Q: What does PBE give for PbGeO4 in Cmmm?
A: The enthalpy of formation is -1.1 eV atom⁻¹.

Task: estimate the MACE-MPA-0 (machine-learned potential) result for Hf2Ta3Nb2C7 in I4mm (biaxially strained by -2% in the (001) plane).
Answer: V/N 11 A^3/atom

Task: estimate the r2SCAN+rVV10 result for HfSiN2O in Cc (remark: doubtful).
Answer: orientationally averaged effective hole mass (harmonic average) 1.855 m_e

Q: What does r2SCAN give for RuCuAl in F-43m (remark: doubtful)?
A: The longitudinal sound speed in the polycrystalline material is 5.020 km s⁻¹, the shear sound speed (polycrystalline) is 1.519 km s⁻¹ and the ΘD (elastic) is 209.2 K.

Q: What does PBE give for YLuPBi in R3m?
A: The V/N is 26 A^3/atom.

Task: estimate the r2SCAN+SOC result for In5Bi3 in I4/mcm.
Answer: calculated bandgap energy 0.0 eV
Experiment gives it a band gap of 0 eV (tetragonal, a metal, no gap).

Task: estimate the mBJ result for Sc3InAl2N6 in Amm2.
Answer: orientationally averaged effective hole mass (harmonic average) 0.532 m_e

Task: estimate the PBE result for tetragonal NaNbO3 in P4/mbm (-1% biaxial strain in the (110) plane).
Answer: a-axis length 5.512 Å, c lattice constant 3.943 Å, theoretical density 4.544 g/cc, average nearest-neighbor distance 2.086 Å, shortest Na–neighbor distance in the first coordination shell 2.504 Å and maximum distance from Na to its first-shell neighbors 3.079 Å
When unstrained NaNbO3 (perovskite type) is measured, the density is 4.556 g/cm³ (X-ray cell volume). When unstrained NaNbO3 (phase II, tetragonal, P4/mbm) is measured, a = 5.564, c = 3.943 Å (873 K).

Q: What does HSE03 give for vanadium dioxide (VO2) in I4/m?
A: The magnetization M is 0.3 Bohr magnetons per atom.

Q: What does PBE give for TaNb3Te8 in P3m1 (remark: doubtful: it includes the strain energy of another functional's geometry)?
A: The enthalpy of formation is -0.4 eV atom⁻¹.

Task: estimate the PBE result for paraelectric hexagonal YMO ((10-10)-plane biaxial strain: +2%, cell clamped out of plane).
Answer: shortest Mn–neighbor distance in the first coordination shell 1.916 Å

Q: What does LDA give for AlSiGeNbO8 in I-4m2?
A: The theoretical density is 4.872 g/cc, the average nearest-neighbor distance is 1.721 Å, the a-axis length is 6.281 Å, the c lattice constant is 6.023 Å and the average Al-site bond length (8 nearest neighbors) is 2.084 Å.

Q: What does PBE+D3(BJ) give for Bi2Te2Se in R3m (+1.6% uniaxial strain along [1-100])?
A: The calculated bandgap energy is 0.3 eV.
In experiments on unstrained Bi2Te2Se (kawazulite, rhombohedral tetradymite-type, R-3m), the band gap is 0.3 eV (single crystal, 295 K, infrared reflectance with Kramers-Kronig analysis).

Task: estimate the MACE-MPA-0 (machine-learned potential) result for AuInS2 in P3m1 (remark: without LO-TO splitting).
Answer: highest Γ-point phonon frequency 271 1/cm

Task: estimate the PBEsol result for Mn3NiN in Pm-3m.
Answer: theoretical density 7.605 g/cc, average nearest-neighbor distance 2.019 Å, a-axis length 3.729 Å and average Mn-site bond length (2 nearest neighbors) 1.865 Å
As measured, it has a = 3.881 Å (295 K, neutron powder diffraction).

Task: estimate the LDA result for PAsO4 in Pnma (biaxially strained by -3% in the (100) plane).
Answer: V/N 11 A^3/atom
In experiments on unstrained PAsO4 (Pnma), the volume is 12.71 Å³/atom (diffraction).